Simulation summary

Within PBE, Fe2P-type BaCl2 is found to have a bulk modulus of 33 GPa. When BaCl2 (Pnma) is measured, the bulk modulus is 47.2 GPa. Within PET-OMat-S (machine-learned potential), Pt (space group Fm-3m) is found to have a shear modulus (Hill average) of 46.08 GPa, a Young's modulus (Hill average) of 130.2 GPa, an elastic constant C11 of 277.2 GPa, an elastic constant C12 of 237.2 GPa and an elastic constant C44 of 79.70 GPa. When it is measured, the shear modulus is 64 GPa (approximate, depends on sample preparation), the Young's modulus is 167 GPa (polycrystal, drawn), the C11 is 347 GPa (fcc), the C12 is 251 GPa (fcc) and the C44 is 77 GPa (extrapolated to 0 K).